Calculated properties

formula & space group & case & observed & functional & remark & result \\
\hline
monoclinic HfSnSe4 & C2/m, #12 & - & - & PET-MAD-S 1.6+D3(BJ) (machine-learned potential) & - & cell volume per atom 25.9 A^3/atom \\
orthorhombic BN & Fmm2, #42 & sheet, N = 5 layers & - & rev-vdW-DF2 & - & cleavage energy Ecl 0.37 J m⁻² \\
orthorhombic ordered Hf1.75Ti0.25CN & Pmm2, #25 & point defect N(C)[0] (next to 4 Hf and 2 Ti), cell size N_atoms = 32 & - & DFT-PBE & - & mean radial shift ⟨Δr⟩ of the defect's first neighbours (negative if inward) 0.013 Å; largest displacement magnitude among host-lattice atoms 0.033 Å \\
normal spinel Mg2SnO4 & - & - & - & rigid-ion Morse (force field) & - & G_VRH 49.04 GPa; modulus of elasticity (Hill average) 132.5 GPa; single-crystal elastic constant C11 173.5 GPa; single-crystal elastic constant C12 135.9 GPa; single-crystal elastic constant C44 91.14 GPa; VRH Poisson's ratio 0.351 \\
orthorhombic Nb3CN2 & Amm2, #38 & point defect V(C)[0], 30-atom cell, chemical potentials of the pure elements & - & PET-MAD-S 1.6 (machine-learned potential) & - & defect formation enthalpy ΔHf 1.79 eV \\
ScInN2 & P2/m & S substituting for N (site 3 of 4), 1 in 12 & - & mBJ & - & computed largest eigenvalue gap in the neighborhood of the Fermi level 2.292 eV; computed occupied-unoccupied gap 0.000 eV \\
orthorhombic YIn3N4 & Pmmm, #47 & - & - & DFT-PBE & - & D(E) averaged from about 0.4 eV below to about 0.4 eV above EF 0.027 states/eV per atom \\
chalcopyrite CuGaS2 & I-42d, #122 & - & band gap = 2.47 eV (295 K, E0(A) transition) & PBEsol+D3 & - & computed electronic band gap 1.07 eV \\
Nb3As & Pm-3n & - & - & DFT-r2SCAN & - & length of lattice vector a 5.123 Å \\
chalcopyrite AgGaSe2 & - & (110) surface plane, slab thickness = 8.4 Å & - & DFT (LDA) & - & surface energy per unit area 0.44 J m⁻² \\
CsI3 & Pnma & (001) surface, 5.2 Å film & - & DFT-PBE & - & E_vac − E_VBM 6.10 eV \\
orthorhombic RuIrO4 & Cmmm, #65 & point defect N(O) (next to 2 Ir and 1 Ru), -1.5% (100) epitaxial strain ({110} in tetragonal indexing), dopant fraction 1/16 & - & DFT-PBEsol & - & D(E) averaged from about 0.4 eV below to about 0.4 eV above EF 0.481 states/eV per atom \\
RbNiCl3 & P63/mmc & neutral Rb vacancy, 30-atom cell, from the pure elements & - & DFT (LDA) & doubtful: it includes the strain energy of another functional's geometry & defect formation enthalpy ΔHf 4.03 eV \\
Mo & Im-3m & (110) surface, 6.7 Å film & Mo (Im-3m): mean surface energy = 1.96 J/m² (solid at melting point) & DFT-PBE & - & surface energy per unit area 2.94 J m⁻² \\
orthorhombic SnSO4 & Pnma, #62 & sheet, 1 ML & - & rev-vdW-DF2 & - & E_vac − E_CBM 3.98 eV \\
SnGe3 & C2/m & (001) surface, 21.5 Å film, hydrogen-capped & - & PBE+D3(BJ) & - & work function 4.07 eV \\
monoclinic ordered Cd0.5Hg0.5Te & Cm, #8 & point defect Zn(Cd) (site 3 of 3), 1 out of 9 & - & DFT-PBEsol & - & length of lattice vector a 15.20 Å; lattice parameter b 4.580 Å; c lattice constant 12.96 Å; avg. dopant–NN distance (4 neighbors) 2.656 Å; lattice volume change on a per-atom basis -1.121 % \\
B2 RuAl & Pm-3m, #221 & - & - & DFT-PBEsol & - & D(E) averaged from about 0.4 eV below to about 0.4 eV above EF 0.755 states/eV per atom \\
orthorhombic ordered TiW0.5Mo0.5Si2 & Pmm2, #25 & point defect W(Ti)[0] (next to 4 Mo, 6 Si and 2 Ti), cell size N_atoms = 32 & - & DFT-PBEsol & - & mean radial shift ⟨Δr⟩ of the defect's first neighbours (negative if inward) -0.001 Å; largest displacement magnitude among host-lattice atoms 0.046 Å \\
tetragonal ordered Hf0.5Zr0.5GeO4 & I-4, #82 & point defect Al(Ge) (site 2 of 2), 1 out of 4 & - & DFT-PBE & - & length of lattice vector a 4.912 Å; c lattice constant 10.61 Å; avg. dopant–NN distance (4 neighbors) 1.815 Å; lattice volume change on a per-atom basis -0.170 % \\
SiGe5N8 & Pm & neutral Ge vacancy (site 1 of 5), 28-atom cell & - & DFT-r2SCAN & - & mean radial shift ⟨Δr⟩ of the defect's first neighbours (negative if inward) 0.011 Å; largest displacement magnitude among host-lattice atoms 0.317 Å \\
trigonal InGaAlAs3 & P3m1, #156 & (11-20) surface plane, slab thickness = 4.1 Å & - & DFT-PBE & - & computed electronic band gap 1.67 eV \\
tetragonal HfTi2N2O & I4mm, #107 & (110) surface plane, slab thickness = 4.3 Å & - & DFT (LDA) & - & surface energy per unit area 1.52 J m⁻² \\
TiVCo2Si2 & P21/m & (010) surface, 7.3 Å film & - & DFT-PBE & - & D(E) averaged from about 0.2 eV below to about 0.2 eV above EF 1.187 states/eV per atom \\
orthorhombic HfTe5 & Cmcm, #63 & sheet, 1 ML & - & DFT-PBE & - & work function 4.39 eV \\
orthorhombic NiCo2Si6 & Immm, #71 & (100) surface plane, slab thickness = 3.8 Å & - & DFT-PBEsol & - & avg. NN distance rNN 2.277 Å; z_max − z_min of the slab's atomic positions 2.097 Å; minimum distance between any two atoms 2.265 Å \\
tetragonal Ba4Zr2SnPbO12 & I4/mmm, #139 & - & - & vdW-DF-C09 & doubtful & hole conductivity effective mass (directional harmonic mean) 1.391 m₀ \\
tetragonal ReW2MoO12 & P4mm, #99 & - & - & DFT-PBEsol & doubtful & avg. NN distance rNN 1.810 Å; c lattice constant 7.820 Å \\
tetragonal ordered Hf0.75Zr0.25N & I4/mmm, #139 & - & - & DFT-PBE & - & D(E) averaged from about 0.4 eV below to about 0.4 eV above EF 0.309 states/eV per atom \\
InSb & - & (110) film, around 12 angstroms thick, outermost antimony swapped out for arsenic & - & DFT-PBEsol & - & computed electronic band gap 0.44 eV \\
α-TiNI & Pmmn, #59 & sheet, 1 ML & - & PBE+D3(BJ) & - & E_form -1.30 eV per atom \\
triclinic ordered Hf0.125Zr0.125Ti0.75O2 & P1, #1 & - & - & DFT-PBE & doubtful: the cells may differ in a second way, such as a distortion that only some of them made, so their differences needn't come from the stated change & avg. NN distance rNN 1.935 Å \\